Computed values

Calculations on V2WSi6 (space group C222) (+2% uniaxial strain along [001], other dimensions held) with PBEsol yield a density of states within about 0.2 eV of the Fermi level of 0.517 states/eV per atom, an energy relative to the unstrained cell of 7.076 meV/atom and a uniaxial stress, positive in tension of 8.405 GPa. Calculations on MgPdGa (space group No. 107) with MS0 yield a volume of 15.7 Å³ per atom. With r²SCAN, we obtain for CoRhNi₁₀ (space group No. 139) (+2.25% shear strain between [001] and [110]) a magnetic moment of 0.87 μB per atom. With r²SCAN, we obtain for Sr₆ZnIn (space group No. 65) a formation energy of -0.19 eV per atom. Calculations on HfNiGe (space group No. 62) with r²SCAN yield a formation energy of -0.78 eV per atom. With TM, we obtain for Ga₂Al₆P₆BiSb (space group No. 8) (at 1 GPa) (remark: doubtful: the average over energy may be far from the value at the Fermi level itself, and can even change the other way) a density of states within about 0.4 eV of the Fermi level of 0.103 states/eV per atom. Calculations on Fe₂Mn₃Pt (space group No. 164) (-1.2% biaxial strain in the (0001) plane) with PET-OMat-S (machine-learned potential) yield an energy relative to the unstrained cell of 4.261 meV/atom and a mean in-plane stress, positive in tension of -4.947 GPa. Calculations on WIn₈ (space group No. 139) with PBEsol yield a density of states within about 0.2 eV of the Fermi level of 0.622 states/eV per atom. Calculations on C2H6Zn (space group P21/c) with rVV10 (remark: without LO-TO splitting) yield a highest zone-center phonon of 3026 cm⁻¹. Calculations on C₆H₁₂Te₂ (space group No. 2) (on the lattice of C6H12Se2) with r2SCAN+D3(BJ) (remark: doubtful) yield a hole mass (harmonic mean over directions) of 2.646 m_e. Calculations on a sheet of BiOBr (on the lattice of BiOCl) with PBEsol yield an ionization energy of 7.08 eV. Calculations on PtSbSe (space group No. 198) with LDA yield a density of states within about 0.4 eV of the Fermi level of 0.425 states/eV per atom. With HSE06, we obtain for La₆GdSe₈ (space group No. 225) (-2.4% biaxial strain in the (001) plane) a magnetic moment of 0.49 μB per atom. Calculations on ZnGa2SnO6 (space group R3) with LDA yield an electron effective mass of 0.21 electron masses. Calculations on Mg₂ZrCu (space group No. 123) with r²SCAN yield a volume of 18.7 Å³ per atom. With MS-B86bl, we obtain for Ta₈Ge (space group No. 139) a formation energy of -0.06 eV per atom. Calculations on C6H14O5 (space group C2) (at 3 GPa) with r2SCAN+D3(BJ) yield a lowest optical phonon at the zone centre (negative if imaginary) of 72.43 cm⁻¹. With PBEsol, we obtain for TaCo₂Al₃ (space group No. 123) a lowest optical phonon at the zone centre (negative if imaginary) of 115.1 cm⁻¹. Calculations on Hg2Pb4SeTe5 (space group P3m1) with PET-OMAD-S+D3(BJ) (machine-learned potential) yield a volume of 38.8 Å³ per atom. Calculations on ordered Mg₀.₂₅Zn₀.₇₅Ni (space group No. 123) with r²SCAN yield a volume of 12.0 Å³ per atom. Calculations on NbCr₃CN₃ (space group No. 156) with WC yield a calculated band gap of 0.00 eV. With HSEsol, we obtain for Hf₂Ni₁₂Si₇ (space group No. 147) a density of states within about 0.4 eV of the Fermi level of 0.347 states/eV per atom. Calculations on Cs₂RbAsF₆ (space group No. 225) with PBEsol yield a bulk modulus of 34 GPa. Calculations on hexagonal iron monogermanide (space group No. 191) with MACE-MPA-0 (machine-learned potential) yield a volume of 14.2 Å³ per atom. In experiments on FeGe (P213), the volume is 12.89 Å³/atom (diffraction).